Calculated properties

- Sr₂TeI₂ (P-3m1, No. 164): DFT-LDA formation energy per atom -1.95 eV per atom
- IrLaSiN (P4/nmm, No. 129): LAK formation energy per atom -1.42 eV per atom
- Sr2Ca4TeSe5 (C2): DFT (PBEsol) formation energy per atom -1.97 eV per atom
- SrPb2Te3 (P-3m1): PET-MAD-S 1.6 (machine-learned potential) formation energy per atom -1.02 eV per atom
- Be₂SeS (Imma, No. 74): SCAN+rVV10 formation energy per atom -0.95 eV per atom
- SrGeSe₂ (Cm, No. 8): PET-OMAD-S (machine-learned potential) formation energy per atom -1.12 eV per atom
- Ba-Au-Sn compound BaAu₂Sn₂ (I4/mmm, No. 139): PET-OMAD-S (machine-learned potential) formation energy per atom -0.59 eV per atom
- Hf3ZrBi2P2 (P3m1): r2SCAN meta-GGA formation energy per atom -0.97 eV per atom
- indium gallium aluminum arsenide In₃Ga₂Al₂As₇ (R3m, No. 160): r2SCAN meta-GGA formation energy per atom -0.45 eV per atom
- K2SiH6 (P-3m1): r2SCAN meta-GGA formation energy per atom -0.23 eV per atom
- Ba-Zn-Cd-Sn compound Ba₂ZnCdSn₂ (C2/m, No. 12): MACE-MPA-0 (machine-learned potential) formation energy per atom -0.53 eV per atom
- PtNaO₆I (P312, No. 149): DFT-LDA formation energy per atom -1.10 eV per atom
- ScAl4P5 (I-4): SevenNet-l3i5 (machine-learned potential) formation energy per atom -0.68 eV per atom
- HfMoCN (P31m): HSE06 hybrid DFT (remark: doubtful: it includes the strain energy of another functional's geometry) formation energy per atom -0.50 eV per atom
- HgGa2S2Se2 (C2): DFT-LDA (remark: doubtful: it includes the strain energy of another functional's geometry) formation energy per atom -0.56 eV per atom
- tantalum ruthenium arsenide TaRuAs (F-43m, No. 216): DFT (PBEsol) formation energy per atom -0.42 eV per atom
- Au₂GeSe₃ (Cc, No. 9): r2SCAN meta-GGA formation energy per atom -0.13 eV per atom
- titanium zirconium tin phosphide TiZrSn₂P₂ (P4mm, No. 99): vdW-DF3-opt1 (remark: doubtful: it includes the strain energy of another functional's geometry) formation energy per atom -0.43 eV per atom
- silver sodium tin bromide AgNaSn₂Br₆ (R3, No. 146): r2SCAN+D3(BJ) (remark: doubtful: it includes the strain energy of another functional's geometry) formation energy per atom -1.08 eV per atom
- AlInNi₂Pt₂Ti₂ (P-4m2, No. 115): HSE06 hybrid DFT formation energy per atom -0.78 eV per atom
- magnesium cadmium zinc sulfide MgCd₂ZnS₄ (R3m, No. 160): HSE06 hybrid DFT formation energy per atom -1.01 eV per atom
- potassium lithium mercury selenide KLiHgSe₂ (I-4m2, No. 119): DFT-LDA (remark: doubtful: it includes the strain energy of another functional's geometry) formation energy per atom -0.89 eV per atom
- Ga₂B₂AsPSb₂ (C2, No. 5): PET-OMat-S+D3(BJ) (machine-learned potential) formation energy per atom 0.07 eV per atom
- B₅P₃BiSb (R3m, No. 160): PET-OMat-S (machine-learned potential) formation energy per atom 0.20 eV per atom
- lead cadmium tin sulfide Pb₂CdSn₃S₆ (C2/m, No. 12): vdW-DF3-opt2 (remark: doubtful: it includes the strain energy of another functional's geometry) formation energy per atom -0.60 eV per atom
- InPb (P4/mmm): SevenNet-0 (machine-learned potential) formation energy per atom -0.01 eV per atom; vs experiment: InPb (alloy, Fm-3m): formation enthalpy = 2.594 kJ/mol (315 K, liquid tin solution calorimetry)
- cesium rubidium lithium antimonide CsRbLi₄Sb₂ (Pmm2, No. 25): SevenNet-l3i5+D3(BJ) (machine-learned potential) (remark: doubtful: it relaxed to a cell whose proportions differ from the given one's by over 8%) formation energy per atom -0.55 eV per atom
- titanium hafnium nitride Ti₂HfN₃ (Immm, No. 71): PET-OMat-S (machine-learned potential) formation energy per atom -1.78 eV per atom
- scandium platinum phosphide ScPtP (F-43m, No. 216): r2SCAN meta-GGA formation energy per atom -1.24 eV per atom
- Ga3AlPAs3 (Pmm2): HSE06 hybrid DFT (remark: doubtful: it includes the strain energy of another functional's geometry) formation energy per atom -0.52 eV per atom
- Y₆SbO₁₂ (R-3, No. 148): SevenNet-l3i5 (machine-learned potential) formation energy per atom -3.11 eV per atom
- Sn₂SiGe₃ (Cm, No. 8): r2SCAN meta-GGA formation energy per atom 0.06 eV per atom